Simulation summary

trigonal Hf2ZrSe3Te3 (P3m1), +1% biaxial strain in the (0001) plane, other dimensions held | DFT (PBEsol) | mean density of states in a window of roughly ±0.2 eV centred on EF 0.222 states/eV per atom
nickel thiophosphate, two-dimensional (2D) nanosheet | DFT (PBEsol) (remark: doubtful) | mean density of states in a window of roughly ±0.2 eV centred on EF 0.612 states/eV per atom
V2FeO6, sheet | DFT (PBEsol) | mean density of states in a window of roughly ±0.2 eV centred on EF 0.681 states/eV per atom | near-EF spin polarization -48.83 % | highest spin magnetic moment among all atomic sites 3.117 Bohr magnetons
B1 titanium monocarbide | DFT (PBE) | mean density of states in a window of roughly ±0.2 eV centred on EF 0.151 states/eV per atom | average band velocity magnitude at EF 5.674 10⁵ m/s | isotropic shear modulus μ (Hill approximation) 180.2 GPa | Young's modulus (Voigt–Reuss–Hill average) 436.0 GPa | elastic constant C11 512.6 GPa | elastic constant C12 119.1 GPa [experiment: shear modulus = 187 GPa (single-crystal shear modulus on the glide plane), Young's modulus = 440 GPa, C11 = 500 GPa, C12 = 113 GPa]
orthorhombic AgCu2Al (Cmmm) | MS2 | mean density of states in a window of roughly ±0.2 eV centred on EF 0.285 states/eV per atom | average band velocity magnitude at EF 9.845 10⁵ m/s
rhombohedral Au2In3Sb (R3m), +2% biaxial strain in the (0001) plane | DFT (PBEsol) | mean density of states in a window of roughly ±0.2 eV centred on EF 0.380 states/eV per atom | half-trace of the in-plane stress tensor (compression negative) 1.478 GPa
CdSnAsBi (R3m) | DFT (PBEsol) (remark: doubtful) | mean density of states in a window of roughly ±0.2 eV centred on EF 0.093 states/eV per atom
monoclinic HfMo3N4 (C2/m), +3.6% uniaxial strain along [100], other dimensions held | DFT (PBEsol) | mean density of states in a window of roughly ±0.2 eV centred on EF 0.420 states/eV per atom | strain energy Es 28.90 meV atom⁻¹ | uniaxial tensile stress (negative in compression) 23.71 GPa